BaGa₃In₄ (space group P4/mmm), neutral gallium-on-indium antisite, 32-atom supercell by r²SCAN => mean outward shift of the defect site's first shell of neighbours -0.100 Å, largest shift of a host atom 0.117 Å
AlC₃Mo₂Nb₂ (space group P6₃/mmc), tungsten replacing molybdenum, 6.25% W-doped by HSE06 => density of states within about 0.4 eV of the Fermi level 0.354 states/eV per atom
MgO₃Zn₂ (space group C222₁), calcium replacing magnesium, 1-in-8 replacement by evGW0@PBEsol => computed widest gap near the Fermi level 3.190 eV, computed gap between filled and empty levels 3.190 eV; vs observed: MgO3Zn2 (alloy, P63mc): band gap 3.99 eV (film, optical transmission)
Sb4STe5 (space group C2/m) by PET-MAD-S 1.6+D3(BJ) (machine-learned potential) => formation energy -0.18 eV/atom